{"compound": "Ba2PCl", "space_group": "R-3m", "system": "(10-10) biaxial strain, ε = +3%", "method": "SevenNet-l3i5 (machine-learned potential)", "mean atomic volume [Å³/atom]": 37.2, "experimental value": "unstrained Ba2PCl (R-3m): volume = 35.15 Å³/atom (diffraction)"}
{"compound": "Nb2LiNaSe6", "space_group": "R32", "system": "1.5 GPa", "method": "PBE", "density of states within about 0.2 eV of the Fermi energy [states/eV per atom]": 0.203}
{"compound": "wurtzite CdSe", "system": "under uniaxial strain of +1.5% in the [11-20] direction", "method": "Stillinger-Weber (force field)", "mean atomic volume [Å³/atom]": 27.9, "experimental value": "unstrained CdSe (P63mc): volume = 28.05 Å³/atom (diffraction)"}
{"compound": "Pb2Pd", "space_group": "I4/mmm", "method": "vdW-DF-C09", "remark": "doubtful: differences from other cells or methods may come from unequal k-meshes, smearings or other settings", "frequency of the lowest Γ-point optical mode (negative values denote imaginary frequencies) [1/cm]": 52.49}
{"compound": "Mo2VZr", "space_group": "P2/m", "method": "r2SCAN", "mean atomic volume [Å³/atom]": 16.4}
{"compound": "wurtzite-derived beta-GaCuO2", "method": "MACE-MPA-0 (machine-learned potential)", "remark": "doubtful: it includes the strain energy of another functional's geometry", "E − E(P3m1) [meV atom⁻¹]": -166.6}
{"compound": "ZnCa3O4", "space_group": "Imm2", "method": "MACE-MPA-0 (machine-learned potential)", "ΔH_f [eV/atom]": -2.60}
{"compound": "Cu2Au", "space_group": "I4/mmm", "method": "BLYP", "density of states within about 0.2 eV of the Fermi energy [states/eV per atom]": 0.294, "Fermi-surface average of v_F [10⁵ m/s]": 10.65}
{"compound": "SnGaFe6", "space_group": "P-6m2", "system": "↑↓↑↓ spin stacking of (0001) planes", "method": "PBEsol", "crystal density [g/cm3]": 8.842, "average nearest-neighbor distance [Å]": 2.493}
{"compound": "CdCl2-type NiCl2", "space_group": "R-3m", "system": "at 1.5 GPa", "method": "LDA", "maximum local spin moment [μB]": 1.347, "experimental value": "NiCl2 (CdCl2 type, R-3m) at ambient pressure: ordered moment = 2.11 μB (for Ni)"}
{"compound": "ordered Cd0.5Zn0.5Te", "space_group": "R3m", "method": "r2SCAN", "unit-cell edge length a [Å]": 4.471, "unit cell dimension c [Å]": 44.14, "crystal density [g/cm3]": 5.645, "average nearest-neighbor distance [Å]": 2.712}
{"compound": "TaW2Si6", "space_group": "Fmmm", "method": "SevenNet-0 (machine-learned potential)", "mean atomic volume [Å³/atom]": 14.1}
{"compound": "Bi2Cd3S2Cl8", "space_group": "C2/m", "method": "PBE+D3(BJ)", "effective mass of electrons [m₀]": 0.79}
{"compound": "Cu2SnTe3", "space_group": "Cc", "method": "PBE", "ΔH_f [eV/atom]": -0.14, "experimental value": "Cu2SnTe3 (phase not stated): formation enthalpy = -118.7 kJ/mol (298 K, EMF)"}
{"compound": "PtVS4", "space_group": "P2/m", "method": "r2SCAN", "density of states within about 0.2 eV of the Fermi energy [states/eV per atom]": 0.435, "spin polarisation near the Fermi level [%]": 64.94, "maximum local spin moment [μB]": 1.339}
{"compound": "NbHfCaSrO6", "space_group": "I-4", "method": "PBEsol", "density of states within about 0.2 eV of the Fermi energy [states/eV per atom]": 0.269}
{"compound": "NiO2", "space_group": "Fd-3m", "method": "MACE-MPA-0 (machine-learned potential)", "mean atomic volume [Å³/atom]": 10.4}
{"compound": "HfAl2SrO6", "space_group": "P4/mmm", "system": "6 GPa", "method": "HSE06@PBE", "calculated direct gap E_g,dir [eV]": 4.652}
{"compound": "ordered W0.5Mo0.5S2", "space_group": "R3m", "system": "under uniaxial strain of -1.5% in the [1-100] direction", "method": "GFN1-xTB (tight binding)", "remark": "doubtful: it relaxed to a cell whose proportions differ from the given one's by over 8%", "effective mass of electrons [m₀]": 0.89}
{"compound": "EuPt4Tl2In2", "space_group": "P63/mmc", "method": "PBE+U", "ΔH_f [eV/atom]": -0.38}
{"compound": "CrWTaC", "space_group": "P-3m1", "system": "under uniaxial strain of +2.4% in the [0001] direction", "method": "r2SCAN", "density of states within about 0.2 eV of the Fermi energy [states/eV per atom]": 0.769}
{"compound": "PbGe7", "space_group": "I-42m", "method": "GFN1-xTB (tight binding)", "C33 [GPa]": 93.65, "C44 [GPa]": 34.64}
{"compound": "ordered In0.5Ga0.5S", "space_group": "P-6m2", "method": "MACE-MPA-0+D3(BJ) (machine-learned potential)", "polycrystalline shear modulus in the Voigt-Reuss-Hill approximation [GPa]": 16.00, "VRH-averaged elastic modulus E [GPa]": 39.36, "C11 [GPa]": 83.51, "C12 [GPa]": 29.09, "C13 [GPa]": -3.04, "C33 [GPa]": 36.95}
{"compound": "dhcp Pd", "method": "r2SCAN", "mean atomic volume [Å³/atom]": 15.0, "experimental value": "Pd (Fm-3m): volume = 14.71 Å³/atom (diffraction)"}